GaB$_2$NAs$_2$ (space group P3m1, No. 156) / DFT (PBEsol) / shear modulus (Hill average) 109.6 GPa / Young's modulus (Hill average) 261.6 GPa / elastic constant C11 311.4 GPa / elastic constant C12 62.60 GPa / elastic constant C13 47.15 GPa / elastic constant C33 342.4 GPa
Cd2Zn3Se5 (space group Imm2) / r2SCAN+rVV10 / computed smallest direct gap 1.388 eV
chalcopyrite zinc germanium arsenide, under an applied pressure of 2 GPa / DFT (PBEsol) / volume 21.8 Å³ per atom; vs measured: ZnGeAs2 (I-42d) at ambient pressure: volume 22.40 Å³/atom (diffraction)
gallium aluminum arsenide (Ga$_4$AlAs$_5$) (space group I$\bar{4}$, No. 82) / DFT (PBEsol) / volume 22.7 Å³ per atom
tetragonal silicon disulfide, (100) plane strained biaxially by +1.6% / PBEsol on HSE06 bands with spin–orbit coupling / electron mobility at 300 K (mean over directions) 106.8 cm²/(V s) / electron mobility at 300 K (in the strained plane, on average) 112.4 cm²/(V s) / electron mobility at 300 K (normal to the strained plane) 95.77 cm²/(V s) / hole mobility at 300 K (mean over directions) 21.69 cm²/(V s) / hole mobility at 300 K (in the strained plane, on average) 18.66 cm²/(V s) / hole mobility at 300 K (normal to the strained plane) 27.76 cm²/(V s)
Ga$_4$BAs$_5$ (space group I$\bar{4}$m2, No. 119), +2% uniaxial deformation along [100] / r2SCAN+D4 / computed band gap 0.64 eV
indium aluminum phosphide (InAlP$_2$) (space group P3m1, No. 156), -2.25% uniaxial deformation along [0001] / GFN1-xTB (tight binding) / energy relative to the unstrained cell 4.361 meV/atom / uniaxial stress, positive in tension -2.671 GPa
Ba$_2$Bi$_2$O$_2$Te$_2$S (space group C2/m, No. 12) / DFT (LDA) (remark: doubtful) / electron effective mass 0.25 electron masses
silver copper titanium telluride (Ag$_2$Cu$_2$TiTe$_4$) (space group I$\bar{4}$2m, No. 121), (001) plane strained biaxially by -0.75% / hybrid DFT (HSE06) / strain normal to the (001) plane 0.747 %
Sb$_2$SnSe$_5$ (space group P1, No. 1) / r2SCAN+D3(BJ) / lowest optical phonon at the zone centre (negative if imaginary) 36.41 cm⁻¹
CuAl$_2$Se$_3$Br (space group Cm, No. 8) / DFT (r2SCAN) / static dielectric constant 7.3
Hg$_3$ZnSe$_3$Te (space group R3m, No. 160) / DFT (LDA) (remark: doubtful: it includes the strain energy of another functional's geometry) / formation energy -0.24 eV per atom
cesium tin lead antimonide (Cs$_4$Sn$_3$PbSb$_4$) (space group P3m1, No. 156) / DFT (PBEsol) / hole mass (harmonic mean over directions) 0.198 m_e / shear modulus (Hill average) 11.71 GPa / Young's modulus (Hill average) 29.88 GPa / elastic constant C11 43.78 GPa / elastic constant C12 14.06 GPa / elastic constant C13 14.90 GPa
intermetallic Mg$_2$ScZn$_6$ (space group P6/mmm, No. 191), lattice fixed to that of Mg$_2$TiZn$_6$ / r2SCAN+D3(BJ)-ATM / density of states within about 0.2 eV of the Fermi level 0.426 states/eV per atom
molybdenum (space group Cccm, No. 66) / HISS / computed band gap 0.00 eV; vs measured: Mo (Im-3m): band gap 0 eV (a metal, no gap)
KH$_2$N (space group Cm, No. 8) / AFQMC / cohesive energy 2.994 eV/atom
BiAsTe$_3$ (space group Cm, No. 8) / DFT (LDA) / electron effective mass 0.14 electron masses
hafnium tin selenide (HfSn$_2$Se$_6$) (space group R$\bar{3}$, No. 148) / rev-vdW-DF2 / density of states within about 0.2 eV of the Fermi level 0.256 states/eV per atom
intermetallic TaW$_2$Mo$_5$ (space group I4/mmm, No. 139) / PET-OMat-S (machine-learned potential) / volume 16.1 Å³ per atom
PbCdSn2Sb4 (space group I-4), -0.8% biaxial strain in the (001) plane / DFT (r2SCAN) / lowest optical phonon at the zone centre (negative if imaginary) 20.15 cm⁻¹
Y$_2$Au$_2$SO$_3$ (space group Pm, No. 6) / DFT (r2SCAN) / electron effective mass 0.73 electron masses
niobium gallium carbide MAX phase (space group P6$_3$/mmc, No. 194), (0001) plane strained biaxially by +1.5% / DFT (LDA) / computed band gap 0.00 eV
PbCu$_2$SiSe$_2$Te$_2$ (space group C2, No. 5) / optB86b-vdW+U / volume 25.0 Å³ per atom
Sr3CaAu4As4 (space group C2/m) / DFT (r2SCAN) / formation energy -1.05 eV per atom